Calculated properties

At the r2SCAN+rVV10 level, C<sub>10</sub>H<sub>8</sub>Cl<sub>2</sub>N<sub>2</sub>OPb (C2) shows a volume of 12.2 Å³ per atom. In experiments on it, the volume is 12.71 Å³/atom (293 K, diffraction).

At the r2SCAN+rVV10 level, the (10-10) face of BaPdSb (P-6m2) (terminated by a half-occupied layer of Ba over Pd and, on the other side, terminated by a half-occupied layer of Ba over Sb) shows an avg. surface energy γ<sub>s</sub> of 1.09 J/m^2 and a half the trace of the mean surface stress tensor (tensile positive) of -0.3 N/m.

According to hybrid DFT (HSE06), H in an interstitial position neighboring W replacing Mo in molybdenite (molybdenum disulphide) (P6<sub>3</sub>/mmc) (remark: shallow levels aren't counted) has a q<sub>max</sub> (most positive stable charge) of 1 e and a lowest stable charge state of -1 e.

At the DFT (r2SCAN) level, the (100) face of C15 SrAl<sub>2</sub> (terminated by a half-occupied layer of Sr over 2 Al) shows a γ<sub>surf</sub> of 0.92 J/m^2.

At the r2SCAN+rVV10 level, the (010) face of Ba<sub>3</sub>SnP<sub>3</sub> (P2<sub>1</sub>/c) (terminated by Sn over P) shows an outward shift δz of outer Sn atoms with respect to mid-slab of -0.54 Å.

At the r2SCAN+U level, the (100) face of Ba<sub>3</sub>CrO<sub>5</sub> (I4/mcm) (terminated by Ba over 2 O) (remark: The ionisation energy lies outside the usual range, so it may be wrong) shows a γ<sub>surf</sub> of 0.74 J/m^2.

According to hybrid DFT (HSE06), the (100) face of strontium lutetium oxide (Pnma) (terminated by a half-occupied layer of Sr over O, from the bulk band edges) has a CBM depth below vacuum of -1.16 eV.

According to DFT (r2SCAN), the (110) face of HfZr<sub>3</sub>O (Pm-3m) (terminated by a half-occupied layer of Zr over HfZrO) has an isotropic surface stress f (tensile positive) of 1.5 N/m.

At the DFT (r2SCAN) level, the (110) face of Ag<sub>2</sub>Al<sub>2</sub>Se<sub>3</sub>S (C2) (terminated by S over Al, from the bulk band edges) shows a CBM depth below vacuum of 4.19 eV.

According to r2SCAN with HSE06 band edges, Ni replacing Cu in Cu<sub>2</sub>BeSiSe<sub>4</sub> (I-42m) (optimal growth conditions for forming the defect) (remark: further charges may be stable) has a defect formation energy ΔH<sub>D</sub>,q (q = +1, E<sub>F</sub> = E<sub>V</sub>) of 1.14 eV, a defect formation energy ΔH<sub>D</sub>,q (q = 0, E<sub>F</sub> = E<sub>V</sub>) of 1.07 eV and a defect formation energy ΔH<sub>D</sub>,q (q = -1, E<sub>F</sub> = E<sub>V</sub>) of 2.54 eV.

At the DFT (r2SCAN) level, a self-trapped hole (STH) in BaCa<sub>2</sub>MgSi<sub>2</sub>O<sub>8</sub> (P-3) shows a trapping energy of 1.03 eV, a trap level above the valence band edge of 2.64 eV, a lattice distortion energy of 1.61 eV and a hopping barrier of 0.10 eV.

According to r2SCAN+rVV10 with HSE06 band edges, Al on Ge's site in Cu2HgGeTe2Se2 (C2) has an acceptor ionization energy (0/−) of 0.06 eV and an E<sub>c</sub> − ε(0/−) of 0.36 eV.

According to r2SCAN with HSE06 band edges, interstitial Ge in Li4GeO4 (Cmcm) has an acceptor ionization energy (0/−) of 4.76 eV, an E<sub>c</sub> − ε(0/−) of 1.43 eV, an ε(−/2−) − E<sub>v</sub> of 5.10 eV and an E<sub>c</sub> − ε(−/2−) of 1.09 eV.

At the DFT (r2SCAN) level, the (101) face of ditantalum silicide (I4/mcm) (terminated by Ta over Si) shows an isotropic surface stress f (tensile positive) of 3.0 N/m.

At the hybrid DFT (HSE06) level, Mo migration by the interstitial mechanism in SnO2 (rutile, charge +3, unpaired electrons: 3) (remark: At the lowest form or the saddle a carrier is only weakly bound, and spreads over much of the supercell; If the spin changes on the way, to 1 unpaired electrons, the barrier in r2SCAN could be as low as 1.38 eV; If the spin changes on the way, to 1 unpaired electrons, the barrier in HSE06 could be as low as 1.51 eV; this method missed its lab check) shows a migration energy barrier in the [1 0 0] direction of 1.81 eV.

At the hybrid DFT (HSE06) level, the (101) surface of HgBeTe2 (I-42d) (ending in half a plane of Hg over Te, from the bulk band edges) shows a CBM depth below vacuum of 3.58 eV.